How well do first-principles methods describe Cu3SbSe3 (Pnma)?

Volume: calculated: PBE0 21.18 Å³/atom; B3LYP 23.13 Å³/atom; r²SCAN 20.73 Å³/atom; rev-vdW-DF2 20.64 Å³/atom; AM05 20.13 Å³/atom; GGA-PBEsol 19.93 Å³/atom; optB86b-vdW 20.41 Å³/atom; LAK 22.55 Å³/atom; r2SCAN+D3 20.19 Å³/atom; LDA 19.3 Å³/atom; HSE 21.22 Å³/atom; BEEF-vdW 22.16 Å³/atom; r2SCAN+D4 20.36 Å³/atom; GGA-PBE 21.31 Å³/atom | expt.: 20.70 Å³/atom (diffraction)
Formation energy: calculated: r2SCAN+rVV10 -0.172 eV/atom; r2SCAN+D4 -0.171 eV/atom; GGA-PBE -0.13 eV/atom; PBE0 -0.278 eV/atom; HSE06+D3 -0.218 eV/atom; r2SCANh -0.238 eV/atom; GGA-PBEsol -0.119 eV/atom; LDA -0.11 eV/atom; BEEF-vdW -0.136 eV/atom; MS2 -0.077 eV/atom; HSE -0.268 eV/atom; vdW-DF2 -0.163 eV/atom; OFR2 -0.145 eV/atom; r²SCAN -0.18 eV/atom | expt.: -164 kJ/mol, or -0.2428 eV/atom (formation enthalpy, powder, 298 K, EMF); -164 kJ/mol, or -0.243 eV per atom (formation enthalpy, at 298 K, by electromotive force measurements)
Band gap: calculated: r²SCAN 0.73 eV; RPBE 0.60 eV; TASK, on the r2SCAN structure 0.96 eV; optB86b-vdW 0.47 eV; PBE0 2.16 eV; HSE06+D3 1.36 eV; BLYP 0.66 eV; GGA-PBE 0.51 eV; an optimally tuned hybrid with spin-orbit coupling 1.33 eV; LDA 0.38 eV; HSE 1.32 eV; revPBE 0.57 eV; GGA-PBEsol 0.41 eV; r2SCANh 1.35 eV | expt.: 0.95 eV (powder, 295 K, optical absorption edge)